Computed values

GeSiCSn [R3m]
functional: hybrid DFT (HSE06)
average volume per atom: 18.4 Å^3/atom

La5Al [Cmmm]
functional: DFT (r2SCAN)
average volume per atom: 33.0 Å^3/atom

GaAl3P2Sb2 [P-4m2], +2% uniaxial strain along [001]
functional: DFT (PBEsol)
average volume per atom: 24.5 Å^3/atom

CaMo2O5 [P21/m], +1.5% biaxial strain in the (100) plane
functional: HSE03
average volume per atom: 13.2 Å^3/atom

SrCu2SiS3Se [P1]
functional: PET-MAD-S 1.6 (machine-learned potential)
average volume per atom: 21.3 Å^3/atom

Mg4SnGe3N8 [P1]
functional: DFT (r2SCAN)
average volume per atom: 12.3 Å^3/atom

RbKBr2F2 [Cmcm], +3% equibiaxial strain in (100)
functional: PBEsol+D3(BJ)
average volume per atom: 24.7 Å^3/atom

SbSO [I4/mmm]
functional: DFT (r2SCAN)
average volume per atom: 17.5 Å^3/atom

SnGe4SiN8 [R3m]
functional: SCAN+rVV10
average volume per atom: 10.1 Å^3/atom

NiGeSb [R-3m]
functional: PET-OMat-S (machine-learned potential)
average volume per atom: 20.0 Å^3/atom

SrPdSi [P63/mmc]
functional: DFT (r2SCAN)
average volume per atom: 23.6 Å^3/atom

AgNa2YCl6 [R3]
functional: DFT-LDA
average volume per atom: 23.5 Å^3/atom

Al2PSb [R3m], P = 4 GPa
functional: DFT (r2SCAN)
average volume per atom: 23.5 Å^3/atom

Zr2VW [R-3m]
functional: DFT (PBEsol)
average volume per atom: 18.1 Å^3/atom

Co2CdGe2 [P-3m1]
functional: DFT (r2SCAN)
average volume per atom: 14.8 Å^3/atom

chalcopyrite ZnSiSb2, +0.5% equibiaxial strain in (100)
functional: optB88-vdW
average volume per atom: 28.5 Å^3/atom

NiAsS (nickel arsenic sulfide) [Pmn21]
functional: DFT (r2SCAN)
average volume per atom: 15.7 Å^3/atom
expt.: NiAsS (P213): volume 15.28 Å³/atom (diffraction)

ZnCN2 (zinc cyanamide) [R-3m]
functional: DFT (r2SCAN)
average volume per atom: 10.6 Å^3/atom
expt.: ZnCN2 (I-42d): volume 13.16 Å³/atom (293 K, diffraction)

ZnInAsSe [R3m], -1% equibiaxial strain in (0001)
functional: DFT (PBEsol)
average volume per atom: 25.1 Å^3/atom

dehydroxylated pyrophyllite (Al2Si4O11) [P-1]
functional: r²SCAN+rVV10
average volume per atom: 12.8 Å^3/atom
expt.: volume 13.06 Å³/atom (diffraction)

ScY4N5 [I4/m]
functional: DFT (r2SCAN)
average volume per atom: 14.0 Å^3/atom

Ir3Te8 [R-3]
functional: DFT (r2SCAN)
average volume per atom: 24.9 Å^3/atom

Cd2ZnSeTe2 [C222]
functional: DFT (PBEsol)
average volume per atom: 26.7 Å^3/atom

Sn2CGe [P63mc], -3.6% equibiaxial strain in (10-10)
functional: PET-OMat-S (machine-learned potential)
average volume per atom: 21.9 Å^3/atom